Crystal & Symmetry & System & experiment & Functional & Remark & Result \\
\hline
CaNa$_{3}$Se$_{4}$Y & P$\bar{4}$3m, No. 215 & - & - & GW (G0W0@PBE) & - & calculated energy band gap 3.94 eV \\
FeO$_{6}$RuSc$_{2}$ & R3, No. 146 & - & - & WC & - & formation enthalpy -2.48 eV per atom \\
F$_{13}$NaNi$_{4}$ & I$\bar{4}$, No. 82 & - & - & r2SCAN & - & maximum atom-resolved spin moment 2.090 μB \\
GaInO3 & R32 & +1.5% uniaxial strain along [0001] & unstrained GaInO3 (P63/mmc): volume 11.42 Å³/atom (diffraction) & MACE-MPA-0+D3(BJ) (machine-learned potential) & - & V/N 11.4 Å3/atom \\
AuC$_{2}$N$_{2}$Rb & R$\bar{3}$, No. 148 & in the unit cell of KAuC$_{2}$N$_{2}$ & - & PBE0@PBE & - & calculated lowest direct bandgap 4.585 eV \\
WMoS2Se2 & P-6m2 & +0.5% biaxial strain in the (0001) plane & - & GFN1-xTB (tight binding) & doubtful: it relaxed to a cell whose proportions differ from the given one's by over 8% & lowest zone-center optical phonon frequency (negative if imaginary) 23.75 cm^-1 \\
rutile titania & - & under biaxial strain of +0.75% in the (100) plane & unstrained TiO2 (rutile, P42/mnm): band gap 3.05 eV (298 K) & PBE & - & calculated energy band gap 1.85 eV \\
CuRuTiW & P4mm, No. 99 & in the unit cell of TiWAgCu & - & RPBE & - & calculated energy band gap 0.00 eV \\
HfN$_{6}$Ti$_{5}$ & P2/m, No. 10 & - & - & LDA & doubtful: it includes the strain energy of another functional's geometry & formation enthalpy -2.40 eV per atom \\
O$_{5}$SnW & Pm, No. 6 & - & - & SevenNet-0 (machine-learned potential) & without LO-TO splitting & top zone-centre optical mode 830 cm^-1 \\
O$_{6}$Pb$_{2}$SnZr & R3m, No. 160 & - & - & LDA & doubtful & distance from lead to the closest atom in its first coordination shell 2.428 Å \\
Cu$_{4}$S$_{4}$Ti & I$\bar{4}$2m, No. 121 & under biaxial strain of -3% in the (001) plane & - & PBEsol & - & V/N 16.2 Å3/atom \\
lutetium hafnate (Lu$_{2}$Hf$_{2}$O$_{7}$) & Fd$\bar{3}$m, No. 227 & in the unit cell of Lu$_{2}$Ti$_{2}$O$_{7}$ & - & PBEsol & - & calculated energy band gap 2.14 eV \\
C$_{2}$TaZr & R$\bar{3}$m, No. 166 & - & - & LAK & - & average DOS within approximately ±0.2 eV of the Fermi level 0.258 states/eV per atom; average v$_{F}$ 8.059 10⁵ m/s \\
Bi$_{3}$S$_{3}$SbTe$_{3}$ & - & nanosheet, in-plane strain: -2%, biaxial & - & MACE-MPA-0 (machine-learned potential) & - & E(ε) − E(0) 5.465 meV/atom; average in-plane stress σ$_{2D}$ (+ tensile, − compressive) -1.474 N/m \\
TaTiRu3Co3 & P4mm & -3% biaxial strain in the (001) plane, other dimensions held & - & r2SCAN & - & average DOS within approximately ±0.2 eV of the Fermi level 0.987 states/eV per atom; E(ε) − E(0) 46.77 meV/atom; mean in-plane stress (negative in compression) -20.40 GPa \\
GaInS$_{2}$ & R3m, No. 160 & under biaxial strain of +1% in the (0001) plane & - & PBE+D3(BJ) & - & effective mass of electrons 0.15 mₑ \\
hcp Ir & P63/mmc & - & - & r2SCAN & - & average DOS within approximately ±0.2 eV of the Fermi level 1.173 states/eV per atom; average v$_{F}$ 5.421 10⁵ m/s \\
AlGa$_{2}$P$_{3}$ & P3m1, No. 156 & in the unit cell of AlGa$_{2}$As$_{3}$ & - & PBEsol & - & G$_{VRH}$ 45.05 GPa; Hill-averaged Young's modulus 103.0 GPa; elastic modulus C$_{11}$ 113.7 GPa; elastic modulus C$_{12}$ 18.70 GPa; elastic modulus C$_{13}$ 11.96 GPa \\
Al$_{2}$LaO$_{6}$Y & R32, No. 155 & - & - & MACE-MPA-0 (machine-learned potential) & - & lowest zone-center optical phonon frequency (negative if imaginary) -76.40 cm^-1 \\
Co$_{4}$GePb & P$\bar{6}$m2, No. 187 & - & - & PBE & - & formation enthalpy 0.37 eV per atom \\
nitratine (NaNO3) & R-3c & -2% biaxial strain in the (0001) plane & unstrained NaNO3 (R-3c): volume 12.50 Å³/atom (diffraction) & PBE+D3 & - & V/N 12.4 Å3/atom \\
Br$_{3}$Cs$_{2}$H$_{3}$Pb$_{2}$ & Pmm2, No. 25 & - & - & PBEsol & - & density ρ 4.538 g/cc; mean NN distance 2.619 Å; lattice parameter a 4.747 Å; cell parameter along the b axis 7.477 Å; lattice parameter c 9.514 Å; average nearest-neighbor distance at the 2-coordinate H site 2.288 Å \\
Ni$_{2}$Sc$_{2}$Sn & P4/mbm, No. 127 & +0.75% strain applied along the [001] axis & - & PBE & - & average DOS within approximately ±0.2 eV of the Fermi level 0.717 states/eV per atom; E(ε) − E(0) 0.239 meV/atom; axial stress under uniaxial loading (tensile positive) 0.574 GPa \\